Computed values

| formula | symmetry | functional | volume [Å³/atom] | measured |
|---|---|---|---|---|
| copper diselenide | Pnnm | PET-OMat-S (machine-learned potential) | 19.9 | volume = 19.43 Å³/atom (diffraction) |
| Co1 Ge1 Ni1 Si1 | P21 | PET-OMat-S (machine-learned potential) | 11.9 | - |
| C3 Ta2 Ti1 | P-3m1 | DFT-PBEsol | 10.6 | - |
| B6N3SbP2 | P31m | DFT-PBE | 9.8 | - |
| Ni1 Si4 Ti1 | R-3m | MACE-MPA-0 (machine-learned potential) | 14.8 | - |
| Bi5 Sb1 Se1 Te5 | P3m1 | DFT (LDA) | 32.0 | - |
| In3GaTe4 | I-42m | DFT-PBEsol | 29.6 | - |
| La3In4Ga | I4/mcm | DFT-PBEsol | 27.5 | - |
| Cd2 Mg1 S3 Se3 Zn3 | P31m | PET-OMAD-S (machine-learned potential) | 23.1 | - |
| Bi1 Br6 Sb1 | C2 | vdW-DF-cx | 35.1 | - |
| ordered YTa0.5Nb0.5O4 | C2 | DFT-PBE | 12.6 | - |
| fcc aluminium | - | DFT-PBE | 16.6 | volume = 16.60 Å³/atom (diffraction) |